With DFT (PBEsol), we obtain for BaSrPb2O6 (Imm2) an effective mass of electrons of 0.47 mₑ.

Calculations on hcp Ru (P63/mmc) (at 4 GPa) with vdW-DF-cx yield a V/N of 13.2 Å^3/atom. In experiments on Ru (P63/mmc) at ambient pressure, the volume is 13.55 Å³/atom (diffraction).

With MACE-MPA-0 (machine-learned potential), we obtain for WSeO6 (P4/mmm) a lowest Γ-point phonon frequency excluding acoustic modes (imaginary reported as negative) of -362.3 1/cm.

Calculations on SnSiGe2 (R3m) (+1.6% uniaxial strain along [0001]) with GFN1-xTB (tight binding) yield a V/N of 25.5 Å^3/atom.